solid hydrogen peroxide (HO) in P41212 / DD-RSH-CAM / calculated direct band gap 11.19 eV
Mg1 O2 Zn1 in C2/m, no. 12, at 5 GPa / TASK / calculated direct band gap 4.309 eV [experiment: Mg1 O2 Zn1 (alloy, P63mc): band gap 4.5 eV (film)]
As1 Cu1 Ga2 S2 in I-4m2, no. 119, -1% uniaxial strain along [100] / PBEsol (remark: doubtful: the gap is so narrow that the bands may be crossed or inverted) / calculated electronic band gap 0.0 eV
La1 Pd2 Ti1 in P4/mmm, no. 123 / MACE-MPA-0 (machine-learned potential) / shear modulus (VRH average) 30.94 GPa / Young's modulus (Voigt–Reuss–Hill average) 83.01 GPa / elastic stiffness constant C11 117.5 GPa / elastic stiffness constant C12 73.55 GPa / elastic stiffness constant C13 69.41 GPa / elastic stiffness constant C33 126.8 GPa